Calculated properties

Task: estimate the HSE06 result for RbCsMgBrCl₃ (space group I4mm).
Answer: calculated energy gap 5.83 eV

Q: What does r2SCAN give for zinc-blende BP (space group F-43m) (+2% uniaxial strain along [110])?
A: The calculated energy gap is 1.21 eV.
In the lab, unstrained BP (F-43m) shows a band gap of 2.1 eV.